Calculations on orthorhombic Ba3ZnNb2O9 (barium zinc niobium oxide) (space group #65) with r²SCAN yield a formation energy of -2.99 eV/atom.
With r²SCAN, we obtain for hexagonal UCoAl4 (space group #189) a root-mean-square Fermi velocity of 1.67 10⁵ m/s, a plasma frequency along a of 1.41 eV, a plasma frequency along b of 1.41 eV and a plasma frequency along c of 1.82 eV.
Calculations on Au2Zn (space group I4/mmm) with r²SCAN yield a bulk modulus of 140 GPa.
With r2SCAN+rVV10, we obtain for a tetragonal BeCdSn2As4(112) slab (space group #121) (remark: may be polar) a surface energy of 0.93 J/m2.
Calculations on a tetragonal ThFe2Si2(001) slab (space group #139) with r²SCAN yield a surface energy of 1.79 J/m2.
With r2SCAN+U+rVV10, we obtain for monoclinic Cu2MoO4(SeO3) (space group #14) a formation energy of -1.23 eV/atom.
Calculations on triclinic Na2Te4O9 (disodium tetratellurite) (space group #2) with r2SCAN+rVV10 yield a volume of 15.0 Å³/atom. As measured, Na2Te4O9 (Pccn) has a volume of 15.48 Å³/atom (298 K, diffraction).
With r²SCAN, we obtain for orthorhombic ScNiGe (space group #62) a mean energy of a set of vacancies of 2.01 eV.
With r2SCAN+rVV10, we obtain for an orthorhombic ScIrGe(112) slab (space group #62) a work function of 4.27 eV.
Calculations on the (0001) surface of Mg3HfCu8 (space group P3m1) with r²SCAN yield a surface energy of 1.40 J/m2.
Calculations on orthorhombic RhPdB (space group #43) with r2SCAN+rVV10 yield a formation energy of -0.35 eV/atom.
With r²SCAN, we obtain for an orthorhombic NaZnGe(010) slab (space group #44) a surface energy of 0.45 J/m2.
With r²SCAN, we obtain for the (210) surface of CaAgSb (space group Pnma) an ionization potential of 4.22 eV.
Calculations on a tetragonal BiGa15Te8Se32(101) slab (space group #82) with r²SCAN yield a surface energy of 0.28 J/m2.
Calculations on a monoclinic Zr2S3(10-1) slab (space group #12) with the study of adsorption in HSE06 (starting from r2SCAN's structures) yield an adsorption energy of H by HSE06 of 0.44 eV.
Calculations on orthorhombic Ba2YInSe5 (space group #36) with HSE yield a calculated band gap of 2.04 eV. In the lab, it shows a band gap of 2.31 eV (powder, diffuse reflectance).